Calculated properties

WC-type NbN [P-6m2] by r²SCAN => density 8.17 g/cm³, decomposition energy (negative if stable) 6 meV atom⁻¹, cohesion energy 6.94 eV/atom, N(E_F) 0.08 per eV per atom; vs experimental value: NbN (phase not stated): cohesive energy 7.51 eV per atom; NbN (δ, cubic, Fm-3m): density 8.3 g/cm³
Pm4S3 [R-3m] by r2SCAN+rVV10 (remark: 4f levels left out) => calculated VBM–CBM gap 0.00 eV
TbNaO2 [C2/m] by r²SCAN (remark: 4f moments left out) => magnetic moment 0.00 μ_B/atom
As [P2/m] by r²SCAN => net transport spin polarization along the majority-spin direction 0.0 %
CaAuZn [Pnma] by GGA-PBE => density 7.69 g/cm³, decomposition energy (negative if stable) -38 meV atom⁻¹, cohesion energy 2.65 eV/atom, N(E_F) 0.54 per eV per atom
Pt4Ir2HfEu [I4/mmm] by r²SCAN => formation energy -0.69 eV/atom
FeMnY2O6 [P31m] by r2SCAN+U => formation energy -2.95 eV/atom
NpK2RbO4 [P4/mmm] by r²SCAN => density 4.26 g/cm³, decomposition energy (negative if stable) 77 meV atom⁻¹, cohesion energy 4.63 eV/atom, N(E_F) 0.20 per eV per atom
Sn2Cs2Se5 [C2] by r2SCAN+rVV10 => formation energy -0.87 eV/atom
Bi2Tl3Pd15 [P4/mmm] by r²SCAN => density 12.99 g/cm³, decomposition energy (negative if stable) 8 meV atom⁻¹, cohesion energy 3.87 eV/atom, N(E_F) 0.44 per eV per atom
AgP2O6 [P2/m] by r²SCAN => maximum local moment m_max 0.51 Bohr magnetons, magnetization 0.00 T, E(lowest non-FM order) − E(FM) -19.2 meV per magnetic atom
Rb2BeCo2Se4 [P42/nnm], transition: Néel by r2SCAN linear response => Curie-Weiss temperature from linear response -358 K, magnon bandwidth from linear-response theory 74 meV, magnon velocity from linear response 31.7 km/s
BeSiF6 [R-3] by HSE => calculated direct gap E_g^dir 10.93 eV, density 3.31 g/cm³, decomposition energy (negative if stable) 155 meV atom⁻¹
TlNaO2 [R-3m] by r²SCAN => formation energy -1.22 eV/atom
Cr2XeF10 [P-1] by r2SCAN+U+rVV10 => formation energy -2.16 eV/atom
LiCs2PO4 [Cmc2_1] by HSE => calculated VBM–CBM gap 6.29 eV
NaBC [P63/mmc] by a fit to the RPA's screening (on r2SCAN's bands) => range-separation parameter of the model dielectric function 1.32 Å⁻¹
TaTl3S4 [I-43m], gap: HSE06, wavelength: 589, thickness: 500 by an independent-particle absorption spectrum (r2SCAN+rVV10, shifted to HSE06's gap) => calculated absorption onset relative to the band gap 0.20 eV, spread of the absorption onset energy E_onset between polarisations 0.00 eV, abs. coeff. (589 nm) 0.00 per μm, maximum theoretical power conversion efficiency (PCE) of a solar absorber layer 500 nm thick 1.6 %, constringence 9.6
Fe3GaTe2 [P63/mmc] by r²SCAN => maximum local moment m_max 2.84 Bohr magnetons, magnetization 0.69 T, absolute value of the spin polarization at E_F 13 %, E(lowest non-FM order) − E(FM) 4 meV per magnetic atom; vs experimental value: ordered moment 1.76 μB (for Fe, 2 K, saturation magnetisation), saturation moment per atom 0.8039 μB (hexagonal layered, 2 K, SQUID magnetometry)
Zn2Ag2La [I4/mmm] by the learned potential PET-MAD, at its own relaxed structure and not DFT's => V_0 (MLIP-relaxed structure) 20.37 Å³/atom, MLFF-predicted E_form after MLFF relaxation -0.291 eV/atom, energy relative to competing phases from a machine-learning potential at its own optimized geometries 17 meV atom⁻¹
BiSnAsTe [R3m] by r2SCAN+rVV10 => calculated VBM–CBM gap 0.00 eV
FeCuCa2O3S [P4/nmm] by r²SCAN => current spin polarization P (maximized over direction) 0.0 %, maximum altermagnetic splitting ΔE_max 0.00 eV, mean altermagnetic spin-splitting energy ⟨ΔE⟩ 0.000 eV
Ca2Ni3F12 [R-3] by r2SCAN+U => formation energy -2.77 eV/atom
Co3Re2Ta2 [P6/mmm] by r²SCAN => decomposition energy (negative if stable) 200 meV atom⁻¹, N(E_F) 0.78 per eV per atom